Task: estimate the RS-DDH result for C<sub>6</sub>H<sub>7</sub>N<sub>3</sub>O<sub>3</sub> [P2<sub>1</sub>/c] (-0.8% equibiaxial strain in (001)).
Answer: calculated direct gap E<sub>g</sub>,dir 5.779 eV

Q: What does GLLB-SC give for iodide of Millon's base (Hg<sub>2</sub>NI)?
A: The hole conductivity effective mass (directional harmonic mean) is 0.651 m₀.

Q: What does PET-OMat-S (machine-learned potential) give for AuAgGe<sub>4</sub>P<sub>4</sub> [P2/c]?
A: The V/N is 20.3 A^3/atom.

Task: estimate the HSE06 hybrid DFT result for Ag4AlGa3Te8 [C2].
Answer: calculated E<sub>gap</sub> 1.35 eV

Task: estimate the SevenNet-0 (machine-learned potential) result for CoCuSn<sub>6</sub> [R-3] (remark: without LO-TO splitting).
Answer: maximum zone-center phonon frequency (no LO-TO splitting) 201 1/cm

Task: estimate the DFT (PBEsol) result for Co2Pt2Ni3Al7 [P4/mmm] (-1% biaxial strain in the (001) plane).
Answer: calculated E<sub>gap</sub> 0.00 eV

Task: estimate the HSE06 hybrid DFT result for Au<sub>2</sub>Pb [Fm-3m].
Answer: V/N 24.6 A^3/atom
Experimentally, Au2Pb (Fd-3m) has a volume of 20.75 Å³/atom (diffraction).

Q: What does r2SCAN meta-GGA give for a sheet of In3Ga3Se4Te2?
A: The unit-cell edge length a is 3.994 angstrom, the lattice parameter b is 20.79 angstrom, the average nearest-neighbor distance ⟨d<sub>NN</sub>⟩ is 2.569 angstrom and the z<sub>max</sub> − z<sub>min</sub> of the atomic positions is 5.613 angstrom.

Task: estimate the PET-OMAD-S (machine-learned potential) result for Sc3Ga2Al2N7 [R3m].
Answer: minimum optical phonon frequency ω<sub>min</sub> at the Γ point (imaginary modes negative) 83.15 1/cm

Q: What does MACE-MPA-0 (machine-learned potential) give for SrHfN<sub>2</sub>O<sub>8</sub> [P-3]?
A: The V/N is 12.1 A^3/atom.

Q: What does PET-OMat-S (machine-learned potential) give for Cu<sub>4</sub>NiSi<sub>2</sub>S<sub>7</sub> [C2] (6 GPa)?
A: The V/N is 16.5 A^3/atom.
Experiment gives Cu4NiSi2S7 (C2) at ambient pressure a volume of 17.69 Å³/atom (diffraction).

Q: What does r2SCAN meta-GGA give for Cu<sub>2</sub>Ni<sub>2</sub>TeO<sub>6</sub> [C2/m]?
A: The formation enthalpy is -0.86 eV atom⁻¹.

Q: What does PET-OMAD-S+D3(BJ) (machine-learned potential) give for SbIn<sub>3</sub>S<sub>4</sub>Te<sub>2</sub> [Cm] (ε_[001] = +1.6%, uniaxial)?
A: The V/N is 29.1 A^3/atom.

Task: estimate the HSE06 hybrid DFT result for Sr<sub>4</sub>O<sub>3</sub> [R-3m] (4 GPa).
Answer: calculated E<sub>gap</sub> 0.00 eV

Q: What does optB88-vdW give for Pd4Cu3Sn2 [C2/m] (+2% biaxial strain in the (100) plane)?
A: The calculated E<sub>gap</sub> is 0.00 eV.

Task: estimate the HSE06 hybrid DFT result for LiLa2O3H [Immm] (+3% shear strain between [100] and [010]).
Answer: average nearest-neighbor distance ⟨d<sub>NN</sub>⟩ 2.112 angstrom, shortest H nearest-neighbour distance 1.778 angstrom and d<sub>max</sub> from H to its first coordination shell 1.778 angstrom

Task: estimate the HSE06 hybrid DFT result for Mo2GaC [P-6m2] (+2.25% shear strain between [1-100] and [11-20]).
Answer: calculated E<sub>gap</sub> 0.00 eV
In the lab, unstrained Mo2GaC (MAX phase) shows a band gap of 0 eV (a metal, no gap).

Task: estimate the TPSS result for Al6Si5 [R-3c] (+1% uniaxial strain along [0001]).
Answer: hole conductivity effective mass (directional harmonic mean) 0.364 m₀, E(ε) − E(0) 0.891 meV/atom and axial stress under uniaxial loading (tensile positive) 1.506 GPa

Q: What does r2SCAN meta-GGA give for VCoSi [R-3m]?
A: The formation enthalpy is -0.16 eV atom⁻¹.

Q: What does PET-MAD-S 1.6+D3(BJ) (machine-learned potential) give for C<sub>9</sub>H<sub>8</sub>ClNO<sub>3</sub> [P-1] (3 GPa)?
A: The V/N is 8.9 A^3/atom.
Experimentally, C9H8ClNO3 (P-1) at ambient pressure has a volume of 10.76 Å³/atom (120 K, diffraction).

Task: estimate the DFT (PBEsol) result for V<sub>3</sub>Cr<sub>3</sub>Ge<sub>2</sub> [Pmm2] (under +4.5% shear between [010] and [001]).
Answer: electronic DOS in a window of about ±0.2 eV centered on the Fermi energy 0.480 states/eV per atom, E(ε) − E(0) 9.298 meV/atom and shearing stress (τ) 5.404 GPa

Task: estimate the HSE06 hybrid DFT result for Fe<sub>5</sub>CoRh<sub>2</sub> [I4/mmm] (-2.25% equibiaxial strain in (001)).
Answer: V/N 12.5 A^3/atom

Task: estimate the r²SCAN+rVV10 result for LiYTi<sub>2</sub>O<sub>6</sub> [R3] (at the lattice parameters of LiScTi<sub>2</sub>O<sub>6</sub>) (remark: doubtful).
Answer: hole conductivity effective mass (directional harmonic mean) 3.113 m₀

Q: What does HSE06 hybrid DFT give for Cs4BiAsO5 [Cm]?
A: The calculated E<sub>gap</sub> is 3.69 eV.